(001) ordered Ge0.5Si0.5O2 surface (space group P2_1), slab thickness = 7.0 Å
functional: RPBE
calculated band gap: 2.85 eV

ordered CdS0.8Se0.2 (space group R3m)
functional: AM05
calculated band gap: 0.88 eV

ordered In0.5Ga0.5S0.5Se0.5 (space group P3m1)
functional: PBE+D3(BJ)
calculated band gap: 0.67 eV

(100) VReSi4 surface (space group C2/m), slab thickness = 11.5 Å
functional: r2SCAN
calculated band gap: 0.00 eV

(11-20) Ti2CO surface (space group R-3m), slab thickness = 6.0 Å
functional: LDA
calculated band gap: 0.00 eV

ordered Ga0.75Al0.125In0.125N (space group Pm)
functional: PBEsol
calculated band gap: 1.33 eV

(10-10) wurtzite GaAs surface, slab thickness = 10.3 Å
functional: HSE06@PBE
calculated band gap: 1.64 eV
observed: bulk GaAs (phase not stated): band gap 1.43 eV (E0 gap)

ordered Sn0.5Ge0.5C, ultrathin sheet
functional: HSE06
calculated band gap: 2.58 eV

CdSbS2Cl (space group Pnma), (001) surface, 19.2 Å film
functional: LDA
calculated band gap: 0.76 eV

Ge2Sb2Te5 (space group Cm), (010) surface, 9.0 Å film
functional: LAK
calculated band gap: 0.00 eV
observed: bulk Ge2Sb2Te5 (alloy, P-3m1): optical gap 0.5 eV (optical absorption edge)

RhWO2S2 (space group Cmmm), (010) surface, 4.0 Å film
functional: PBE
calculated band gap: 0.00 eV

spinel CdGa2O4
functional: LDA (VWN)
calculated band gap: 1.69 eV
observed: band gap 3.5 eV (powder, diffuse reflectance)

AlBN2 (space group Amm2)
functional: PBE0@PBE
calculated band gap: 4.86 eV

β-Sn3N4 (space group P63/m)
functional: HSE06
calculated band gap: 1.37 eV
observed: Sn3N4 (γ, spinel, Fd-3m): band gap 1.55 eV

(10-10) Sc2VN3 surface (space group P-3m1), slab thickness = 5.3 Å
functional: PBE
calculated band gap: 0.00 eV

baddeleyite (ZrO2), (001) surface plane, slab thickness = 10.4 Å
functional: PBE0@PBE
calculated band gap: 6.20 eV
observed: bulk ZrO2 (P21/c): band gap 5.5 eV